Simulation summary

Compound	Symmetry	System	Method	Remark	Result	experiment
Cu4O3	I41/amd	-4.5% biaxial strain in the (001) plane	PET-OMat-S (machine-learned potential)	-	volume 11.7 Å³/atom	unstrained Cu4O3 (I41/amd): volume 12.09 Å³/atom (diffraction)
LuIn$_{2}$Ge	P4/mmm	-	DFT (PBEsol)	-	elastic stiffness c13 55.54 GPa; elastic stiffness c33 99.66 GPa; elastic stiffness c44 33.13 GPa; Poisson's ratio (Voigt–Reuss–Hill average) 0.316; polycrystalline P-wave velocity 3.507 km/s; polycrystalline transverse sound velocity 1.820 km/s	-
ordered In$_{0.5}$Ga$_{0.5}$P	P3m1	biaxial ε$_{∥}$ = -0.75%, (10-10) plane	MACE-MPA-0 (machine-learned potential)	-	volume 23.6 Å³/atom	-
wurtzite HgSe	P63mc	-	Stillinger-Weber (force field)	-	volume 28.1 Å³/atom	HgSe (F-43m): volume 27.98 Å³/atom (diffraction)
HfPtSi	Pnma	biaxial ε$_{∥}$ = +1.5%, (001) plane	AM05	-	volume 16.1 Å³/atom	unstrained HfPtSi (Pnma): volume 15.91 Å³/atom (diffraction)
MnFePt3Ni3	P-4m2	-3% biaxial strain in the (001) plane	MACE-MPA-0 (machine-learned potential)	-	strain energy E$_{s}$ 23.92 meV atom⁻¹; average in-plane normal stress (+ tensile, − compressive) -10.24 GPa	-
Ta$_{3}$Al$_{5}$	P4/mmm	-	DFT (PBE)	-	compression modulus 141 GPa	-
Zn4GeSiO8	I-4	-	MACE-MPA-0 (machine-learned potential)	-	G$_{VRH}$ 40.95 GPa; Young's modulus E in the Hill approximation 110.5 GPa; elastic stiffness c11 152.7 GPa; elastic stiffness c12 105.3 GPa; elastic stiffness c13 106.1 GPa; elastic stiffness c33 164.1 GPa	-
Tm3Co2Ni2C7	Cmcm	-	DFT (PBE)	-	formation energy per atom 0.18 eV atom⁻¹	-
InAlAsBi	R3m	-	DFT (PBE)	doubtful	G$_{VRH}$ 22.21 GPa; Young's modulus E in the Hill approximation 56.82 GPa; elastic stiffness c11 76.39 GPa; elastic stiffness c12 29.59 GPa; elastic stiffness c13 22.22 GPa; elastic stiffness c33 84.87 GPa	-
C	-	2D sheet	DFT-LDA	-	workfunction 4.49 eV	-
ordered Na$_{0.5}$Li$_{0.5}$FeF$_{3}$	Amm2	AFM, alternating (100) planes	r2SCAN meta-GGA	doubtful: the gap is so narrow that the bands may be crossed or inverted	computed minimum vertical band gap 0.077 eV	-
Cu	-	-	DFT-LDA	-	volume 11.0 Å³/atom	volume 11.83 Å³/atom (diffraction)
ordered GeS$_{1.5}$Se$_{0.5}$	P3m1	-	MACE-MPA-0+D3(BJ) (machine-learned potential)	-	elastic stiffness c44 9.23 GPa; Poisson's ratio (Voigt–Reuss–Hill average) 0.296	-
ordered LiTa$_{0.5}$Nb$_{0.5}$O$_{3}$	Amm2	biaxial ε$_{∥}$ = +4.5%, (100) plane	GW (G₀W₀@PBEsol)	-	computed minimum vertical band gap 5.872 eV	-
B$_{2}$NP	P3m1	-	DFT-LDA	-	volume 8.5 Å³/atom	-
GeSi$_{2}$O$_{6}$	C2	-2.4% axial strain in the [100] direction	HSE06 hybrid DFT	-	computed E$_{g}$ 6.55 eV	-
Eu$_{2}$ZnSiP	Cmc2$_{1}$	-	PBE+U	-	largest single-site spin moment (m$_{max}$) 6.710 Bohr magnetons	-
ScAlO$_{3}$	R3c	at a pressure of 4 GPa	B3LYP	-	computed minimum vertical band gap 7.074 eV	-
SnSi3	P-4m2	+5.4% shear strain between [100] and [001]	MS2	-	strain energy E$_{s}$ 13.36 meV atom⁻¹; τ 3.396 GPa	-
YPt$_{2}$	Fd-3m	-	r2SCAN meta-GGA	-	compression modulus 173 GPa	-
Ga	Cmce	-0.5% biaxial strain in the (100) plane	LAK	-	DOS within ~0.2 eV of E$_{F}$ 0.192 states/eV per atom; Fermi velocity averaged over the Fermi surface 8.346 10⁵ m/s	-
ZrSe	P63/mmc	-	DFT (PBEsol)	-	volume 19.3 Å³/atom	-
gupeiite (Fe$_{3}$Si)	-	-	DFT (PBEsol)	-	volume 10.6 Å³/atom	volume 11.34 Å³/atom (diffraction)
Zn2SSe	P3m1	+1% uniaxial strain along [0001]	DFT-LDA	-	computed E$_{g}$ 1.20 eV	-
Se3As2S11	P-1	+1.6% uniaxial strain along [001], other dimensions held	PBE+D3(BJ)	-	mean distance to the closest neighbouring atom 2.194 Å; minimum first-shell distance around As 2.139 Å; longest center-to-vertex distance in the As coordination polyhedron 2.264 Å	-
Na3Bi	Fm-3m	-	PET-MAD-S 1.6 (machine-learned potential)	-	volume 27.4 Å³/atom	-
ordered Sc$_{0.6}$In$_{0.4}$N	C2/m	-	RPBE	-	computed E$_{g}$ 1.67 eV	-
hexagonal-diamond Ge	P63/mmc	-	DFT (PBE)	-	compression modulus 59 GPa	Ge (phase not stated): bulk modulus 76.5 GPa (single crystal, 77.2 K, from single-crystal elastic constants)
Sc2GaAlO6	P-6m2	-	optB88-vdW	-	harmonic mean of the directional hole effective masses 1.181 mₑ	-
LiInSe$_{2}$	P-4m2	-	SevenNet-l3i5 (machine-learned potential)	-	volume 27.1 Å³/atom	-
IrMoO$_{5}$	Amm2	biaxial ε$_{∥}$ = -1.5%, (001) plane	SevenNet-l3i5 (machine-learned potential)	-	volume 13.1 Å³/atom	-